Simulation summary

crystal	symmetry	case	functional	remark	result	experiment
Hf$_2$Se$_6$Ti	-	two-dimensional structure, uniaxially strained in-plane by +1%, normal to a shortest lattice vector	DFT-PBE	-	electron affinity (EA) 5.18 eV	-
ordered Ti$_{0.5}$Zr$_{0.5}$S$_2$	P3m1, No. 156	under uniaxial strain of +1.5% in the [11$\bar{2}$0] direction, other dimensions fixed	GLLB-SC	-	calculated direct band gap 1.054 eV	-
L12 Co$_3$Ti	Pm$\bar{3}$m, No. 221	-	DFT-PBEsol	-	average electron speed at the Fermi level 2.306 10⁵ m/s; largest on-site spin moment 0.911 μ_B; G$_{VRH}$ 95.53 GPa; modulus of elasticity (Hill average) 246.3 GPa; c$_{11}$ 269.6 GPa; c$_{12}$ 157.0 GPa	-
BiO$_6$Sr$_2$Ta	Pmm2, No. 25	-	SevenNet-0 (machine-learned potential)	-	cell volume per atom 17.5 Å³ per atom	-
O$_3$PbTi	Amm2, No. 38	-	HSEsol	-	calculated direct band gap 3.437 eV	-
wurtzite MgSe	P63mc	-	DFT-PBE	-	low-frequency dielectric constant 7.3	-
La2O3	P6/mmm	+1% biaxial strain in the (0001) plane	DFT-PBEsol	-	unit-cell parameter a 6.362 angstrom; unit cell dimension c 3.238 angstrom; volumetric mass density 4.766 g/cm3; mean nearest-neighbor separation 2.448 angstrom; min. O–1NN distance 2.448 angstrom; maximum first-shell O–neighbour separation r$_{max}$ 2.448 angstrom	unstrained La2O3 (P-3m1): density = 6.51 g/cm³ (approximate)
ordered Cd$_{0.5}$Hg$_{0.5}$S$_{0.75}$Se$_{0.25}$	P3m1, No. 156	(10$\bar{1}$0)-plane biaxial strain: +2%, cell clamped out of plane	PET-OMat-S (machine-learned potential)	-	lowest zone-center optical phonon frequency (negative if imaginary) 24.32 cm^-1	-
MnC2O6	P21/c	+2.4% biaxial strain in the (001) plane	r2SCAN+D3(BJ)	-	cell volume per atom 13.7 Å³ per atom	unstrained MnC2O6 (C2/c): volume = 14.68 Å³/atom (diffraction)
Te$_8$WZr	P422, No. 89	at the lattice parameters of TiWTe$_8$	DFT-PBEsol	-	DOS near E$_F$ (about ±0.2 eV) 0.275 states/eV per atom	-
ordered Zr$_{0.25}$Ti$_{1.75}$N	Cm, No. 8	-	DFT-PBEsol	-	unit-cell parameter a 9.942 angstrom; lattice parameter b 6.084 angstrom; unit cell dimension c 4.971 angstrom; volumetric mass density 5.329 g/cm3; mean nearest-neighbor separation 2.066 angstrom; β angle of the conventional unit cell 91.49 deg	-
C$_4$Cr$_3$Nb	C2/m, No. 12	spin-polarized, FM	DFT (r2SCAN)	-	DOS near E$_F$ (about ±0.4 eV) 0.434 states/eV per atom; spin polarisation of the electronic states near the Fermi level 51.43 %; largest on-site spin moment 2.291 μ_B	-
In$_6$SSe$_5$	Cm, No. 8	-	rev-vdW-DF2	doubtful: the gap is so narrow that the bands may be inverted	harmonic average of the effective mass of holes over crystal directions 0.077 m0	-
ordered K$_{0.5}$Li$_{0.5}$TaO$_3$	Cmmm, No. 65	-	MACE-MPA-0+D3(BJ) (machine-learned potential)	-	K$_0$ 136 GPa	-
Hf$_3$NbO$_8$	P4/mmm, No. 123	-	DFT-PBE	doubtful	DOS near E$_F$ (about ±0.4 eV) 0.309 states/eV per atom	-
TaWCu6	P4/mmm	-	PET-OMat-S (machine-learned potential)	-	lowest zone-center optical phonon frequency (negative if imaginary) -63.18 cm^-1	-